{"formula": "Co5Ag6Ni", "sg": "P3m1", "xc": "PET-OMat-S (machine-learned potential)", "C44 [GPa]": 29.08, "polycrystalline Poisson's ratio ν (Hill average)": 0.352, "vL (polycrystal) [km/s]": 4.304, "transverse sound velocity vt of the polycrystalline aggregate [km/s]": 2.057, "Debye characteristic temperature from elastic data [K]": 282.8}
{"formula": "Ti2SnO6", "sg": "C2, monoclinic", "xc": "HSE06+D3(BJ)-ATM", "computed bandgap [eV]": 5.4}
{"formula": "LiNbO3-type magnesium titanate", "xc": "SCAN", "computed bandgap [eV]": 3.8, "lab value": "MgTiO3 (R-3): band gap = 3.7 eV (298 K)"}
{"formula": "ordered W0.5Mo0.5N", "sg": "P63/mmc, hexagonal", "case": "-1.5% biaxial strain parallel to (0001)", "xc": "DFT (PBE)", "V/N [Å3/atom]": 10}
{"formula": "ErHf2Zr", "sg": "Pmm2", "xc": "DFT (PBEsol)", "net magnetic moment μ [μ_B/atom]": 0.6}
{"formula": "RhIr", "sg": "P-3m1, trigonal", "case": "at the lattice parameters of IrPt", "xc": "DFT (PBEsol)", "N(E) within ~0.2 eV of EF [states/eV per atom]": 1.527}
{"formula": "W2TeO9", "sg": "Cmmm", "xc": "PET-MAD-S 1.6 (machine-learned potential)", "shear modulus (VRH average) [GPa]": 117.6, "Young's modulus E in the Hill approximation [GPa]": 285.6, "polycrystalline Poisson's ratio ν (Hill average)": 0.214, "vL (polycrystal) [km/s]": 7.353, "transverse sound velocity vt of the polycrystalline aggregate [km/s]": 4.434, "Debye characteristic temperature from elastic data [K]": 594.7}
{"formula": "thortveitite-type cadmium pyroarsenate", "sg": "C2/m, monoclinic", "xc": "DFT (r2SCAN)", "V/N [Å3/atom]": 14, "lab value": "volume = 13.55 Å³/atom (293 K, diffraction)"}
{"formula": "Sn8AgCo", "sg": "C222, orthorhombic", "xc": "DFT (PBE)", "V/N [Å3/atom]": 25}
{"formula": "CsPbCl3", "sg": "R3m", "xc": "DFT (LDA)", "V/N [Å3/atom]": 33, "lab value": "CsPbCl3 (Pm-3m): volume = 35.22 Å³/atom (diffraction)"}
{"formula": "AlB5N6", "sg": "P-62m", "case": "+3% biaxial strain in the (0001) plane", "xc": "DFT (LDA)", "computed bandgap [eV]": 3.0}
{"formula": "Co3In2", "sg": "R-3m", "xc": "PET-OMat-S (machine-learned potential)", "ΔEf [eV per atom]": 0.1}
{"formula": "Ni2SeTe", "case": "sheet, +2.4% uniaxial strain along a shortest lattice vector", "xc": "DFT (PBE)", "remark": "doubtful", "work function [eV]": 4.9}
{"formula": "LaNaAsI", "sg": "P4/mmm, tetragonal", "xc": "DFT (LDA)", "C44 [GPa]": 13.07, "polycrystalline Poisson's ratio ν (Hill average)": 0.272, "vL (polycrystal) [km/s]": 3.939, "transverse sound velocity vt of the polycrystalline aggregate [km/s]": 2.205, "Debye characteristic temperature from elastic data [K]": 237.0}
{"formula": "Ge2Si5C5", "sg": "Cm, monoclinic", "xc": "DFT (PBE)", "ΔEf [eV per atom]": 0.5}
{"formula": "Cu2MgS2Se", "sg": "P3m1, trigonal", "xc": "optB88-vdW", "remark": "doubtful: it includes the strain energy of another functional's geometry", "ΔEf [eV per atom]": -0.6}